Computed values

| formula | symmetry | case | functional | remark | result | lab value |
|---|---|---|---|---|---|---|
| monoclinic ordered Mg₀.₅Cd₀.₅ZnSiO₄ | C2/m, #12 | - | PBE+D3(BJ) | - | orientationally averaged effective hole mass (harmonic average) 1.121 m_0 | - |
| Li2LuIn | Fm-3m | neutral In vacancy, 32-atom cell, from the pure elements | MACE-MPA-0 (machine-learned potential) | - | formation enthalpy 3.12 eV | - |
| orthorhombic FeNiPd | Imm2, #44 | - | EAM (force field) | without LO-TO splitting | highest phonon wavenumber at q = 0 (without LO–TO splitting) 238 cm-1 | - |
| trigonal Cd₂Sb₂Sr | P-3m1, #164 | - | PBEsol | - | a-axis length 4.706 angstrom; unit-cell parameter c 7.737 angstrom; ρ 6.222 g/cc; mean distance to the closest neighbouring atom 2.960 angstrom; minimum atomic pair distance r_min 2.868 angstrom | a = 4.709, c = 7.822 Å (diffraction) |
| tetragonal In₃P₂Sb | I-4m2, #119 | (100) facet, 6.5 Å film | PBE | - | IP 4.57 eV | - |
| rhombohedral AlNbRu₄Ti₂ | R-3m, #166 | point defect Zn(Al), 1 in 4 | AM05 | - | electronic density of states near the Fermi level (within about 0.4 eV) 0.257 states/eV per atom | - |
| Ti2Pt2SiGe | P-4m2 | neutral Pt-on-Ge antisite, 24-atom cell, from the pure elements | LDA | - | formation enthalpy 2.49 eV | - |
| Bi₂MnTe₄ | - | ultrathin sheet | r²SCAN | - | calculated largest spacing between adjacent energy levels near the Fermi level 1.105 eV; calculated electronic gap between occupied and empty levels 1.105 eV | - |